Simulation summary

Cr3CAs (space group Cmcm) / r²SCAN / heat of formation -0.11 eV per atom
Sn2Te3 (space group R-3m) / rev-vdW-DF2 / heat of formation -0.21 eV per atom
Ti10FeSb5 (space group I422) / r²SCAN / heat of formation -0.53 eV per atom
ordered Ga0.5Al0.5Sb (space group R3m) / r²SCAN / heat of formation -0.25 eV per atom
Ca3GeN (space group Pm-3m) / r²SCAN / heat of formation -0.87 eV per atom
AuSiP (space group R3m) / r²SCAN / heat of formation -0.24 eV per atom
CuMn5Te8 (space group F-43m) / r2SCAN+rVV10 / heat of formation -0.41 eV per atom
UCuP2 (space group I4/mmm) / r²SCAN / heat of formation -0.80 eV per atom
LaRhTe (space group F-43m) / r2SCANh / heat of formation -1.39 eV per atom
Zr3N (space group P6_322) / r²SCAN / heat of formation -1.04 eV per atom
Th2Mn2Co15 (space group R-3m) / r²SCAN / heat of formation -0.09 eV per atom
TbFe4Al8 (space group I4/mmm) / r²SCAN / heat of formation -0.38 eV per atom
DyThNi4 (space group F-43m) / r²SCAN / heat of formation -0.36 eV per atom
BaSiN2 (space group Cmce) / r²SCAN / heat of formation -1.37 eV per atom
LaCoO3 (space group C2/c) / HSE06 / heat of formation -2.46 eV per atom; vs measured: LaCoO3 (R-3c): formation enthalpy = -1232 kJ/mol, or -2.554 eV/atom (powder, 298.15 K, acid solution calorimetry)
K4Sr(CN2)3 (space group Im-3m) / r2SCAN+rVV10 / heat of formation -0.74 eV per atom